First-principles data

At the HSE12+SOC level, CaInCl3 (Cmcm, no. 63) shows a calculated bandgap energy of 4.48 eV.

According to PET-MAD-S 1.6+D3(BJ) (machine-learned potential), tetradymite-type Bi2Te2Se (R-3m) (+1.8% shear strain between [11-20] and [1-100]) has a lowest q = 0 optical phonon frequency ν_opt (minus sign if imaginary) of 36.52 cm-1.

At the DFT-LDA level, RhCu2Ga (P4/mmm, no. 123) (+2% [110] uniaxial strain) shows a mean density of states in a window of roughly ±0.2 eV centred on EF of 0.232 states/eV per atom, a mean Fermi speed of 6.574 10⁵ m/s, a ΔE vs. the undeformed cell of 3.768 meV/atom and a uniaxial stress (tension positive) of 4.740 GPa.

At the hybrid DFT (HSE06) level, Na2Ni3Se4 (Fmmm, no. 69) shows a harmonic mean of the directional hole effective masses of 0.725 m0.

At the MACE-MPA-0 (machine-learned potential) level, Pd3Ag (Pm-3m) (-0.75% biaxial strain in the (001) plane) shows a volume per atom of 15.9 Å³/atom.

According to DFT-LDA, Pb2STe (R-3m, no. 166) (at a pressure of 2 GPa) (remark: without LO-TO splitting) has a highest-frequency Γ mode without LO–TO splitting of 177 cm-1.

At the DFT (r2SCAN) level, MoPt2Au2 (P-3m1) (remark: without LO-TO splitting) shows a highest-frequency Γ mode without LO–TO splitting of 233 cm-1.

According to DFT (PBEsol), CuAg3Si2Se6 (P1) has a harmonic mean of the directional hole effective masses of 0.653 m0, a Voigt–Reuss–Hill shear modulus of 17.70 GPa, an E_VRH of 48.37 GPa, a maximum zone-centre phonon frequency ω_max of the modelled cell of 440.4 cm-1, an excess enthalpy over a mechanical mixture of Cmc21 Cu2SiSe3 and Cmc21 Ag2SiSe3 of 4.883 meV/atom and a ν (Hill average) of 0.366.

According to DFT (r2SCAN), calcium indium oxide (P21/m, no. 11) (remark: without LO-TO splitting) has a highest-frequency Γ mode without LO–TO splitting of 582 cm-1.

At the DFT (PBEsol) level, beryllium monoxide (F-43m, no. 216) (+2% biaxial (110) strain at constant perpendicular cell length) shows a ΔE vs. the undeformed cell of 8.280 meV/atom and an average in-plane stress (tensile positive) of 10.36 GPa.

At the r2SCAN+rVV10 level, SnZnSeTe (Pmn21, no. 31) (remark: without LO-TO splitting) shows a highest-frequency Γ mode without LO–TO splitting of 249 cm-1.

At the hybrid DFT (HSE06) level, AuCuBr6 (R-3, no. 148) shows a ΔEf of -0.08 eV/atom.

At the DFT (r2SCAN) level, TaNi6In (P4/mmm, no. 123) shows a cell length a of 3.662 Å, a c-axis lattice parameter of 7.316 Å, a ρ of 10.97 g/cm3 and an avg. NN distance rNN of 2.551 Å.

At the DFT (PBEsol) level, Na2MgZrS4 (P2/m, no. 10) (remark: doubtful) shows an εs of 24.3.

According to PET-MAD-S 1.6+D3(BJ) (machine-learned potential), white elemental phosphorus (P-1, no. 2) (at a pressure of 0.5 GPa) has a volume per atom of 24.6 Å³/atom. In the lab, P (P-1) at ambient pressure shows a volume of 26.47 Å³/atom (158 K, diffraction).

According to HSE12s+SOC, Ir4In4AlB (C2/m, no. 12) has a calculated bandgap energy of 0.00 eV.